Computed values

At the r2SCAN+SOC level, La$_{2}$Y$_{3}$(10-11) (R-3m) (9.3 Å thin film) shows a γ$_{surf}$ of 1.03 J/m².

According to HISS+SOC, Pb$_{4}$SnS$_{4}$Se(010) (Imm2) (8.9 Å thin film) has a calculated bandgap energy of 1.08 eV.

According to HSE06+D3(BJ), an isolated sheet of MnS$_{2}$O$_{6}$F$_{2}$ (P-3) (N = 3 layers) has an E$_{vac}$ − E$_{CBM}$ of 1.70 eV.

According to LDA, a neutral Cu vacancy in MgTiCu4 (F-43m) (24-atom cell) has a mean density of states in a window of roughly ±0.4 eV centred on E$_{F}$ of 0.704 states/eV per atom.

According to PBEsol, a thin film exposing the (101) face of Ca$_{2}$LaAu$_{2}$ (~8 Å thick, indexed on the ordered crystal's axes, outermost Ca replaced by Ba) has a calculated bandgap energy of 0.00 eV.

According to PET-OMat-S (machine-learned potential), the (100) surface of Hf4NbC5 (I4/m) (10.8 Å film) has a γ$_{surf}$ of 2.27 J/m².

At the MACE-MPA-0 (machine-learned potential) level, KTlCdSnTe$_{4}$ (I222) shows a V/N of 36.4 A^3/atom.

According to PBEsol, a neutral Pd vacancy (6-fold site) in Sr3Pd7Si2 (C2/m) (36-atom cell, from the pure elements) has a formation energy of 1.99 eV.

At the HSE06 level, a neutral In vacancy (site 1 of 2) in CdIn2S2Se2 (C2) (35-atom cell, from the pure elements) (remark: doubtful: it includes the strain energy of another functional's geometry) shows a formation energy of 5.65 eV.

At the r²SCAN level, In$_{4}$GaAsSb$_{4}$ (I-4m2) shows a V/N of 32.6 A^3/atom.

At the vdW-DF level, a neutral Te-on-S antisite (next to 3 Hf) in Hf2ZrS4Te2 (P-3m1) (36-atom cell, from the pure elements) (remark: doubtful: it includes the strain energy of another functional's geometry) shows a formation energy of 1.95 eV.

According to MS-B86bl, a neutral S-on-Mg antisite (SMg) in Mg$_{2}$CrCo$_{3}$S$_{8}$ (R-3m) (supercell size: 28 atoms) (remark: not the ground state; doubtful: the moment doesn't fit the electron count, so bands are partly filled on this k-mesh) has a net spin magnetisation per cell of 6.225 Bohr magnetons and a highest spin moment of any atom of 2.895 Bohr magnetons.

According to r2SCAN+rVV10, Ir substituting for Sr in SrSnO3 (Imma) (1 in 8) has a net spin magnetisation per cell of 3 Bohr magnetons.

According to LDA, the (101) surface of AgSn4 (P4/nbm) (4.4 Å film) (remark: doubtful: it includes the strain energy of another functional's geometry) has a γ$_{surf}$ of 0.61 J/m².

At the LDA level, an isolated sheet of In$_{3}$SeF$_{7}$ shows a calculated largest spacing between adjacent energy levels near the Fermi level of 3.022 eV and a calculated HOMO-LUMO gap of 3.022 eV.

At the MACE-MPA-0 (machine-learned potential) level, ilmenite-type CoTiO$_{3}$ shows a V/N of 10.7 A^3/atom. Experiment gives it a volume of 10.31 Å³/atom (diffraction).

At the SCAN+rVV10 level, a neutral vacant Ta site (Va$_{Ta}$) (site 2 of 2) in Ta$_{3}$VN$_{4}$ (P-6m2) (supercell size: 32 atoms) (remark: doubtful) shows a net spin magnetisation per cell of 0.244 Bohr magnetons and a highest spin moment of any atom of 0.065 Bohr magnetons.

According to HSE06, H incorporated on the F sublattice (HF) (site 2 of 3) in BaBOF$_{3}$ (P2$_{1}$/c) (1-in-24 replacement) has a lattice parameter a of 4.695 Å, a b lattice parameter of 15.57 Å, a lattice constant c of 4.404 Å, an average bond length at the dopant site (14 nearest neighbors) of 3.051 Å and a change in cell volume per atom of 0.147 %.

At the r2SCAN+SOC level, TaPd$_{2}$Zn(110) (P4/mmm) (4.0 Å thin film) shows a work function Φ of 4.38 eV.

According to sX-LDA, InGaAsSb(010) (Cm) (8.6 Å thin film) has a calculated bandgap energy of 1.25 eV.

At the vdW-DF3-opt2 level, a thin film exposing the (100) face of BaZrN$_{2}$ (thickness: approx. 10 Å) shows a calculated bandgap energy of 1.04 eV.

According to PBEsol, Zn$_{2}$InSiAs$_{4}$ (Fmm2) has a V/N of 23.0 A^3/atom.

At the r2SCAN+rVV10 level, a neutral Cl interstitial (Cl$_{i}$) in MnCl$_{4}$ (P2/c) (supercell size: 30 atoms) shows a net spin magnetisation per cell of 19 Bohr magnetons and a highest spin moment of any atom of 3.630 Bohr magnetons.

At the GAM level, TiTa$_{5}$Al$_{2}$C$_{4}$ (P3m1) shows a mean density of states in a window of roughly ±0.4 eV centred on E$_{F}$ of 0.284 states/eV per atom.

According to rev-vdW-DF2, the (11-20) surface of RhAl3S6 (R-3) (6.0 Å film) (remark: doubtful: it includes the strain energy of another functional's geometry) has a γ$_{surf}$ of 0.76 J/m².

According to PBEsol, As incorporated on the Si sublattice (AsSi) in Co$_{3}$Al$_{3}$Si (R-3m) (1-in-4 replacement) has a lattice parameter a of 7.829 Å, a lattice constant c of 4.912 Å, an average bond length at the dopant site (6 nearest neighbors) of 2.422 Å and a change in cell volume per atom of 0.766 %.

According to BEEF-vdW, Ru incorporated on the Co sublattice (RuCo) (4-fold site) in YCo$_{2}$P$_{2}$ (P4/nmm) (1-in-16 replacement) (remark: doubtful: it includes the strain energy of another functional's geometry) has a substitution energy E$_{sub}$ of -0.14 eV.

At the r²SCAN level, hexagonal Ti$_{3}$Sn(0001) (4.7 Å thin film) shows a γ$_{surf}$ of 1.65 J/m².

According to LDA, a sheet of SnReS4 (Pmma) (1 layer) has a work function Φ of 3.58 eV.

According to PET-OMat-S (machine-learned potential), a neutral Zn-on-Cd antisite (site 1 of 3) in MgCd3Zn2Se6 (P3m1) (48-atom cell, from the pure elements) has a formation energy of -0.17 eV.

At the r²SCAN level, SrCa$_{2}$Cu$_{9}$(100) (C2/m) (8.4 Å thin film) shows an average distance from each atom to its closest neighbor of 2.581 Å, a geometric slab thickness excluding atomic radii of 7.417 Å and a minimum atomic pair distance r$_{min}$ of 2.451 Å.

At the DSH level, Mg$_{3}$HgZn$_{2}$S$_{6}$ (Cm) shows a calculated largest spacing between adjacent energy levels near the Fermi level of 3.583 eV and a calculated HOMO-LUMO gap of 3.583 eV.